Calculated properties

Task: estimate the HSE06 result for TaTiRuO6 (space group P4_2nm) ((001) in-plane biaxial strain of -0.5%).
Answer: maximum local spin moment 0.854 μB

Task: estimate the r2SCAN result for Sc3As2Se (space group P6_3/mmc).
Answer: ρ 4.866 g/cm3, mean nearest-neighbour (NN) spacing 2.706 angstrom, a-axis lattice constant 3.869 angstrom, cell length c 19.14 angstrom and ⟨d⟩ from the Se site to its 6 NNs 2.840 angstrom

Task: estimate the r2SCAN result for AuUC2 (space group P4/nmm) (remark: doubtful).
Answer: E_form 0.2 eV atom⁻¹

Q: What does vdW-DF-C09 give for HfCdN2 (space group P3m1)?
A: The θ_D from the mean sound velocity is 299.3 K.

Q: What does r2SCAN give for IrBa3O6 (space group C2/m)?
A: The E_form is -2.2 eV atom⁻¹.

Q: What does r2SCAN give for Zn3Ga2RuSc3 (space group P-62m)?
A: The E_form is -0.5 eV atom⁻¹.

Task: estimate the r2SCAN result for HgAgLa2 (space group Fm-3m) (remark: doubtful).
Answer: near-Fermi-level density of states (DOS, window half-width ≈ 0.2 eV) 0.946 states/eV per atom

Task: estimate the PET-MAD-S 1.6+D3(BJ) (machine-learned potential) result for Sn3ZrS4Se4 (space group P2/m).
Answer: incompressibility 35 GPa

Task: estimate the PBEsol+DMFT result for NbCsCl3 (space group P6_3/mmc).
Answer: largest paramagnetic-state d-shell local moment at long times 0.413 μB, maximum instantaneous local moment of a d shell 1.672 μB and quasiparticle mass renormalisation 1.413

Task: estimate the r2SCAN result for Ag2LiMg3 (space group P4/mmm).
Answer: ρ 4.450 g/cm3, mean nearest-neighbour (NN) spacing 2.865 angstrom, a-axis lattice constant 3.366 angstrom, cell length c 9.733 angstrom and ⟨d⟩ from the Li site to its 8 NNs 2.923 angstrom

When UK2O4 (I4/mmm) is measured, the formation enthalpy is -1920.7 kJ/mol (298.15 K, solution calorimetry).
Task: estimate the PBEsol result for UK2O4 (space group Cmmm).
Answer: E_form -2.7 eV atom⁻¹

Q: What does HSE06 give for Sn4Ag2Pd (space group C2/m)?
A: The θ_D from the mean sound velocity is 200.5 K.

Q: What does r2SCAN give for rhombohedral TaBiBa2O6 (under +1.2% shear between [1-100] and [0001])?
A: The strain energy E_s is 0.025 meV/atom and the shearing stress (τ) is 0.314 GPa.

Q: What does PBEsol give for Hf2Co7 (space group C2/m)?
A: The E_form is -0.3 eV atom⁻¹.

Q: What does r2SCAN give for Pt5MnSb (space group P4/mmm)?
A: The frequency of the lowest Γ-point optical mode (negative values denote imaginary frequencies) is 72.79 cm^-1.

Q: What does r2SCAN give for Ni6InGaN (space group P4/nmm)?
A: The volume is 11 Å³/atom.

Q: What does MACE-MPA-0 (machine-learned potential) give for K2MgCl2I2 (space group I4/mmm)?
A: The E_form is -1.8 eV atom⁻¹.

In the lab, Mn3B4 (Immm) shows a volume of 8.24 Å³/atom (diffraction).
Q: What does PBEsol give for Mn3B4 (space group Immm)?
A: The volume is 8 Å³/atom.

Q: What does PBEsol+DMFT give for Fe2NiSe4 (space group C2/m) (-2.25% equibiaxial strain in (001), other strain components zero)?
A: The theoretical VBM–CBM gap is 0.0 eV.

Q: What does HSE06 give for CuScOSe (space group R-3m)?
A: The theoretical VBM–CBM gap is 1.7 eV.

Q: What does MS-B86bl give for Hf6Sb2As (space group P-62m) (remark: doubtful: it includes the strain energy of another functional's geometry)?
A: The E_form is -0.6 eV atom⁻¹.

Q: What does r2SCAN give for AuNiAg2 (space group P4/mmm)?
A: The a-axis lattice constant is 2.828 angstrom, the cell length c is 7.778 angstrom, the ρ is 12.59 g/cm3, the mean nearest-neighbour (NN) spacing is 2.699 angstrom, the min. Ag–1NN distance is 2.656 angstrom and the longest Ag–neighbour distance in the first coordination sphere is 2.929 angstrom.

Task: estimate the optB88-vdW result for Cu2Ge3Se5 (space group R-3m) (remark: doubtful: it includes the strain energy of another functional's geometry).
Answer: E_form -0.2 eV atom⁻¹

Q: What does PBEsol give for CaGeSeO6 (space group P312)?
A: The C33 is 144.0 GPa, the C44 is 49.89 GPa, the Voigt-Reuss-Hill Poisson ratio ν_VRH is 0.276, the polycrystalline longitudinal sound velocity is 6.742 km s⁻¹, the transverse sound velocity v_t of the polycrystalline aggregate is 3.750 km s⁻¹ and the θ_D from the mean sound velocity is 548.1 K.